L12 CrPt3 in Pm-3m | vdW-DF-cx | total magnetic moment per atom 0.7 μB/atom; vs measured: saturation moment per atom 0.545 μB (Cu3Au type, 0 K, ordered state)
YFe3 in R-3m | revPBE+D3 | total magnetic moment per atom 1.3 μB/atom; vs measured: net moment 1.22 μB/atom (at a low temperature)
D022 VAl₃ in I4/mmm | HSEsol | total magnetic moment per atom 0.0 μB/atom
Nb3Ir in Pm-3n | vdW-DF-cx | total magnetic moment per atom 0.0 μB/atom
tetragonal TiBe₁₂ | optB88-vdW | total magnetic moment per atom 0.0 μB/atom
monoclinic MnB₄ in P2₁/c | revTPSS | total magnetic moment per atom 0.0 μB/atom
Heusler Rh₂MnSn in Fm-3m | GGA-PBE (remark: in its own antiferromagnetic order) | total magnetic moment per atom 0.0 μB/atom; vs measured: saturation moment per atom 0.775 μB (Heusler, 5 K)
corundum-type V₂O₃ in R-3c | BEEF-vdW (remark: in its own antiferromagnetic order) | total magnetic moment per atom 0.0 μB/atom
beta-pyrochlore RbOs₂O₆ | r²SCAN0 (remark: in its own antiferromagnetic order) | total magnetic moment per atom 0.0 μB/atom
o-Fe₇C₃ in Pnma | vdW-DF2 | total magnetic moment per atom 1.2 μB/atom
Sr2CuO2Cl2 in I4/mmm | revPBE+D3 | total magnetic moment per atom 0.0 μB/atom
perovskite TbMnO₃ | GGA-PBE (remark: in its own antiferromagnetic order; 4f moments left out) | total magnetic moment per atom 0.0 μB/atom